monoclinic ordered AgGaTe₀.₅Se₁.₅ (C2), temperature: 300 by Boltzmann equation in PET-MAD, on a structure that the potential relaxed and DFT didn't -> mean lattice thermal conductivity at 300 K by the Boltzmann equation in a learned potential 0.889 W/(m K), lattice thermal conductivity in its best direction at 300 K by the Boltzmann equation in a learned potential 1.01 W/(m K), lattice thermal conductivity in its worst direction at 300 K by the Boltzmann equation in a learned potential 0.82 W/(m K), ratio of the best direction's lattice thermal conductivity to the worst's at 300 K by the Boltzmann equation in a learned potential 1.23, mean lattice thermal conductivity with one isotope of each element at 300 K by the Boltzmann equation in a learned potential 0.89 W/(m K), mean width of the phonons, as a share of their frequency, at 300 K by the Boltzmann equation in a learned potential 4.45 %
polar orthorhombic zirconia by r²SCAN, quasi-harmonic to first order -> thermal expansion along c at 300 K by r2SCAN 6.9 10⁻⁶/K [expt.: ZrO2 (tetragonal, P42/nmc): linear thermal expansion coefficient = 11.4 10⁻⁶/K (along c, yttria-stabilised)]
orthorhombic MgCd₂Se₂S (Cmc2₁) by r²SCAN+rVV10 -> shear modulus 16 GPa, Young's modulus 43 GPa
β-tantalum (P4₂/mnm) by r2SCAN -> shear modulus 66 GPa, Young's modulus 178 GPa [expt.: Ta (P42/mnm): Young's modulus = 188 GPa (film, nanoindentation); Ta (bcc, Im-3m): shear modulus = 69.2 GPa]
Laves phase Mg₂Cu₃Si by r2SCAN -> resistivity at 300 K 7.1 μΩ cm
monoclinic K₂Sb₄O₁₁ (C2/m) by HSE06 -> volume 15.6 Å³ per atom
monoclinic BiTa₃O₉ (1 0 2̄) surface (P2₁/m) by r2SCAN -> surface energy 0.74 J/m²
tetragonal YRhIn₅ (P4/mmm) by r2SCAN -> net magnetic moment 0.00 μB per atom
RhAs (Pnma) by r2SCAN -> bulk modulus 172 GPa
tetragonal Cr₈Tc (I4/mmm) by r2SCAN -> volume 12.9 Å³ per atom
FeAl2O4 (Fd-3m) by r2SCAN -> depth of absorption at 30.4 nm by TDDFT 19.0 nm, depth of absorption at 58.4 nm by TDDFT 5.6 nm, reflectance at 30.4 nm by TDDFT 1.29 %, reflectance at 58.4 nm by TDDFT 19.9 %
hexagonal InGaS₃ (P6₁) by an independent-particle absorption spectrum (r²SCAN+rVV10, shifted to HSE06's gap) -> computed height of the onset of absorption above the band gap 0.13 eV, birefringence at 589 nm 0.029, refractive index at 589 nm 2.50
hexagonal Ti₅CuBi₃ (P6₃/mcm) by r²SCAN, from the Fermi surface -> mean plasma frequency 2.49 eV
TaI2Br2 (Immm) by derived from AMSET without the carriers' screening of phonons (r²SCAN's bands fitted to HSE06's, with spin-orbit coupling), and from the phonons' Boltzmann equation (r²SCAN+rVV10) -> peak figure of merit with holes at 900 K for the lattice scaled from 300 K 0.344
rhombohedral KLaTe₂ (R3̄m) by r2SCAN -> density 4.58 g/cm³, energy above competing phases -110 meV/atom, cohesive energy 4.10 eV/atom
monoclinic Cd₂BeTe₃ (Cc) by r²SCAN+rVV10 -> lattice thermal conductivity in its best direction at 300 K by the Boltzmann equation in r2SCAN 4.47 W/(m K)